{"formula": "MnZrO3", "sg": "R-3", "xc": "rigid-ion Morse (force field)", "average volume per atom [A^3/atom]": 12.7}
{"formula": "β-TaNO", "sg": "P21/c", "case": "(001) plane strained biaxially by -1.5%", "experiment": "unstrained TaNO (P21/c): volume 10.66 Å³/atom (diffraction)", "xc": "DFT-PBE", "average volume per atom [A^3/atom]": 10.7}
{"formula": "Zr2SiN4", "sg": "Pm", "xc": "DFT (LDA)", "average volume per atom [A^3/atom]": 14.2}
{"formula": "Mn2NiZn", "sg": "P4/mmm", "case": "ε_[100] = -1%, uniaxial", "xc": "DFT-PBE", "average volume per atom [A^3/atom]": 13.1}
{"formula": "B4AlNP4", "sg": "R3m", "xc": "GFN1-xTB (tight binding)", "average volume per atom [A^3/atom]": 12.0}
{"formula": "GeSSe", "sg": "P3m1", "xc": "PBE+D3(BJ)", "average volume per atom [A^3/atom]": 20.8}
{"formula": "Cd3MgZn2O6", "sg": "P31m", "case": "-1% uniaxial strain along [11-20]", "xc": "MACE-MPA-0 (machine-learned potential)", "average volume per atom [A^3/atom]": 14.5}
{"formula": "zinc-blende MoN", "experiment": "MoN (P63mc): volume 10.01 Å³/atom (diffraction)", "xc": "DFT (LDA)", "average volume per atom [A^3/atom]": 11.9}
{"formula": "Sr5Si3", "sg": "I4/mcm", "case": "(001) plane strained biaxially by +0.5%", "experiment": "unstrained Sr5Si3 (I4/mcm): volume 32.17 Å³/atom (298 K, diffraction)", "xc": "DFT-PBE", "average volume per atom [A^3/atom]": 32.6}
{"formula": "K2AgMnF6", "sg": "Fm-3m", "xc": "MACE-MPA-0 (machine-learned potential)", "average volume per atom [A^3/atom]": 16.5}
{"formula": "HfCoGe2Si2", "sg": "R3m", "xc": "DFT-PBE", "average volume per atom [A^3/atom]": 16.4}
{"formula": "GeSi2O6", "sg": "C222", "case": "3 GPa", "xc": "rigid-ion Morse (force field)", "average volume per atom [A^3/atom]": 14.6}